* O12P3Th2Tl [#15]: r2SCAN electrons per atom (filled shells, Tl 6s) 1.9, band centre from the valence band top (filled shells, Tl 6s) -1.73 eV, electrons per atom (filled shells, Tl 6p) 0.4, band centre from the valence band top (filled shells, Tl 6p) -3.00 eV, electrons per atom (filled shells, Th 6d) 1.3, band centre from the valence band top (filled shells, Th 6d) -3.99 eV
* InMoO4 [#65]: r2SCAN+U gap slope with pressure 2.2 meV/GPa, calculated gap slope with log volume -0.46 eV, calculated least direct gap slope with log volume -0.75 eV, log moment slope with log volume 0.36, hydrostatic bulk modulus 205 GPa
* La[B(OH)4](SO4)·H2O [#2]: r2SCAN+rVV10 shifted to the HSE06 gap onset of direct absorption at 1 per μm 7.87 eV, calculated onset above band gap 0.12 eV, onset of direct absorption at 10 per μm 8.02 eV, direct absorption at 589 nm 0.00 per μm, efficiency of an ideal solar cell 0.5 μm thick by direct absorption 0.0 %
* spinel cadmium selenochromite [#227]: r2SCAN bulk modulus 73 GPa; vs lab value: bulk modulus 81 GPa (powder, 300 K, synchrotron XRD in helium)
* vanadium antimonate [#52]: r2SCAN distance to the next valence band 0.02 eV
* NbO8RuSr4 [#65]: r2SCAN mean Bader basin volume (Sr) 16.7 Å³, mean Bader basin volume (Ru) 11.1 Å³, mean Bader basin volume (Nb) 8.7 Å³, mean Bader basin volume (O) 14.0 Å³
* RhTa4W3 [#47]: r2SCAN plasma frequency 5.03 eV, rms Fermi velocity 5.19 ×10⁵ m/s, resistivity times mean free path 11.2 ×10⁻¹⁶ Ω m², lowest plasma frequency 4.81 eV, highest plasma frequency 5.40 eV, resistivity times mean free path along best axis 9.75 ×10⁻¹⁶ Ω m²
* bismuth scandium oxide [#148]: r2SCAN volume 13.8 Å³/atom; vs lab value: BiScO3 (C2): volume 13.73 Å³/atom (diffraction)
* IrPSe [#14]: r2SCAN electrons per atom (filled shells, Ir 5d) 7.9, band centre from the valence band top (filled shells, Ir 5d) -3.25 eV, electrons per atom (filled shells, P 3p) 3.3, band centre from the valence band top (filled shells, P 3p) -4.45 eV, electrons per atom (filled shells, Se 4p) 4.3, band centre from the valence band top (filled shells, Se 4p) -4.33 eV
* Sc2Cu3Zn [P63/mmc]: r2SCAN quadrupole coupling size (Cu) 10.4 MHz, highest NQR line (Cu) 5.20 MHz
* AlSr2Zn [#11]: r2SCAN mean Bader basin volume (Sr) 24.6 Å³, mean Bader basin volume (Zn) 40.8 Å³, mean Bader basin volume (Al) 39.5 Å³
* Pd2Si2Tb [#139]: r2SCAN shear modulus 60.1 GPa, Young's modulus 158 GPa, Poisson ratio 0.32, density 8.37 g/cm³, hydrostatic bulk modulus 141 GPa, universal anisotropy index 0.29
* Al5HfPd4 [#123]: r2SCAN colour CIELAB (L*) 77, colour CIELAB (a*) 3, colour CIELAB (b*) 11, colour CIELAB (C*) 11
* Cs2NaSbBr6 [Fm-3m]: HSE06 calculated band gap 3.17 eV
* Bi2Ru3Zr2 [#160]: r2SCAN shifted to the HSE06 gap + SOC calculated onset above band gap 0.15 eV, onset of direct absorption at 10 per μm 1.34 eV, direct absorption at 589 nm 49 per μm, efficiency of an ideal solar cell 0.5 μm thick by direct absorption 18.9 %
* La7SbBr12 [R-3]: r2SCAN+rVV10 field gradient Vzz (Sb) 1.11 ×10²¹ V/m², field gradient's asymmetry (Sb) 0.00, quadrupole coupling size (Sb) 14.6 MHz, highest NQR line (Sb) 4.38 MHz
* BaCa3Cu [#221]: r2SCAN permittivity at 633 nm (ε1) -5.5, permittivity at 633 nm (ε2) 6.6
* InPt3Sc4 [#123]: r2SCAN wavelength (dip in reflectance) 450 nm, reflectance (dip in reflectance) 27 %
* Al3GdPd2 [#191]: r2SCAN reflectance (450 nm) 39 %, reflectance (550 nm) 45 %, reflectance (633 nm) 48 %, reflectance (650 nm) 49 %
* GdNi2P2 [#139]: r2SCAN resistivity times mean free path along worst axis 17.8 ×10⁻¹⁶ Ω m²
* B2CsNbO6 [#31]: r2SCAN bulk over shear modulus 2.08, longitudinal sound speed 4.92 km/s, transverse sound speed 2.66 km/s, mean sound speed 2.97 km/s, Debye temperature 361 K, minimum lattice thermal conductivity 0.95 W/(m K)
* C5H11Cl2O3V [#2]: r2SCAN+rVV10 gap slope with pressure -4.7 meV/GPa, calculated gap slope with log volume 0.06 eV, calculated least direct gap slope with log volume 0.09 eV, hydrostatic bulk modulus 13.6 GPa
* 1T-CNb2S2: r2SCAN+rVV10 mean interband ε2 from 800 to 2500 nm 15
* Al8SiO14 [Pmc21]: r2SCAN hydrostatic bulk modulus 115 GPa